{"formula": "RhSiS", "sg": "P21/c, #14", "xc": "r2SCAN", "formation energy per atom [eV/atom]": -0.64}
{"formula": "GeSnC", "sg": "I41md, #109", "xc": "MS-B86bl", "remark": "doubtful: it includes the strain energy of another functional's geometry", "formation energy per atom [eV/atom]": 0.78}
{"formula": "YPtSiGe", "sg": "Amm2, #38", "case": "1/1 SL", "xc": "PET-OMAD-S (machine-learned potential)", "formation energy per atom [eV/atom]": -0.94}
{"formula": "HfPd", "sg": "P4/nmm", "xc": "PET-OMAD-S (machine-learned potential)", "formation energy per atom [eV/atom]": -0.64, "experimental value": "HfPd (Cmcm): formation enthalpy -134.8 kJ/mol, or -0.6986 eV/atom (high-temperature mixing calorimetry at 1400 K)"}
{"formula": "NbMoAs4", "sg": "P2/c", "case": "2 + 2 superlattice", "xc": "PBEsol", "formation energy per atom [eV/atom]": -0.44}
{"formula": "Nb5RuSi2", "sg": "P-4m2", "xc": "r2SCAN+D3(BJ)-ATM", "formation energy per atom [eV/atom]": -0.53}
{"formula": "CdI2-type GeS2", "xc": "RPA@r2SCAN", "formation energy per atom [eV/atom]": -0.39, "experimental value": "GeS2 (phase not stated): formation enthalpy -125.4 kJ/mol (298 K)"}
{"formula": "Ti2AgAu", "sg": "P2/m", "case": "4 + 4 superlattice", "xc": "HSE06", "formation energy per atom [eV/atom]": -0.21}
{"formula": "ZrTiAl6", "sg": "P4/nmm, #129", "case": "2/2 SL", "xc": "PBEsol", "formation energy per atom [eV/atom]": -0.46}
{"formula": "CoPdPt6Si2Ge2", "sg": "P1, #1", "case": "2/2 SL", "xc": "PBEsol", "formation energy per atom [eV/atom]": -0.49}
{"formula": "Ir4CoPtNi2", "sg": "P-4m2, #115", "case": "1/1 SL", "xc": "r2SCAN", "formation energy per atom [eV/atom]": 0.06}
{"formula": "YBiIn2O6", "sg": "P-6m2, #187", "case": "2/2 SL", "xc": "PBEsol", "formation energy per atom [eV/atom]": -1.99}
{"formula": "NbCu2Al", "sg": "P4/mmm, #123", "xc": "WC", "remark": "doubtful: it includes the strain energy of another functional's geometry", "formation energy per atom [eV/atom]": -0.12}
{"formula": "ZnCoPd6", "sg": "P-6m2", "case": "1 + 1 superlattice", "xc": "r2SCAN", "remark": "doubtful: it includes the strain energy of another functional's geometry", "formation energy per atom [eV/atom]": -0.14}
{"formula": "AgGaSeS", "sg": "Pmm2, #25", "case": "1/1 SL", "xc": "SevenNet-0+D3(BJ) (machine-learned potential)", "formation energy per atom [eV/atom]": -0.48}
{"formula": "Sr2Pt6BC", "sg": "P4mm, #99", "case": "2/2 SL", "xc": "PET-OMAD-S (machine-learned potential)", "formation energy per atom [eV/atom]": -0.40}
{"formula": "HfZrB4", "sg": "P6/mmm, #191", "case": "2/2 SL", "xc": "PET-OMat-S (machine-learned potential)", "formation energy per atom [eV/atom]": -1.00}
{"formula": "VZnAl2", "sg": "I-4m2, #119", "xc": "r2SCAN", "formation energy per atom [eV/atom]": -0.21}
{"formula": "ZnSbP", "sg": "R3m", "xc": "r2SCAN", "formation energy per atom [eV/atom]": 0.19}
{"formula": "Zr2Al3", "sg": "Fdd2, #43", "xc": "HSE06", "remark": "doubtful: it includes the strain energy of another functional's geometry", "formation energy per atom [eV/atom]": -0.61, "experimental value": "formation enthalpy -298 kJ/mol (orthorhombic Al3Zr2 type (oF40), 298 K, solution calorimetry in liquid Al)"}
{"formula": "orthorhombic Ga2Se3", "sg": "Imm2, #44", "xc": "PET-MAD-S 1.6 (machine-learned potential)", "formation energy per atom [eV/atom]": -0.70, "experimental value": "Ga2Se3 (phase not stated): formation enthalpy -406 kJ/mol, or -0.841 eV/atom (298 K, emf cell)"}
{"formula": "φ-AgIn2", "xc": "r2SCAN", "formation energy per atom [eV/atom]": -0.04}
{"formula": "MgCdTe2", "sg": "P4/mmm, #123", "xc": "PET-OMAD-S (machine-learned potential)", "formation energy per atom [eV/atom]": -0.54}
{"formula": "CdTiAlGa", "sg": "Pmmm, #47", "case": "1/1 SL", "xc": "HSE06", "formation energy per atom [eV/atom]": -0.25}
{"formula": "Pb5SnS6", "sg": "P4/mmm", "xc": "LDA", "formation energy per atom [eV/atom]": -0.59}
{"formula": "Y2Si3Ge3", "sg": "Amm2, #38", "case": "1/1 SL", "xc": "MACE-MPA-0 (machine-learned potential)", "formation energy per atom [eV/atom]": -0.39}
{"formula": "Sr2Fe2Bi2N", "sg": "C2/m, #12", "xc": "PBEsol", "remark": "not the ground state", "formation energy per atom [eV/atom]": -0.43}
{"formula": "HfNbCS", "sg": "P-6m2, #187", "xc": "RPA@r2SCAN", "formation energy per atom [eV/atom]": -1.24}
{"formula": "U2SbAsSe2", "sg": "P21/m, #11", "case": "2/2 SL", "xc": "HSE06", "remark": "doubtful: it includes the strain energy of another functional's geometry", "formation energy per atom [eV/atom]": -1.38}
{"formula": "AgInSeTe", "sg": "R3m, #160", "xc": "MACE-MPA-0 (machine-learned potential)", "formation energy per atom [eV/atom]": -0.31}
{"formula": "MgAl2Se4", "sg": "P-42m", "xc": "r2SCAN", "formation energy per atom [eV/atom]": -1.15}
{"formula": "Al2Te3", "sg": "I41md", "xc": "WC", "remark": "doubtful: it includes the strain energy of another functional's geometry", "formation energy per atom [eV/atom]": -0.38, "experimental value": "Al2Te3 (phase not stated): formation enthalpy -78 kcal/mol, or -0.676 eV/atom (298 K, combustion microbomb calorimetry)"}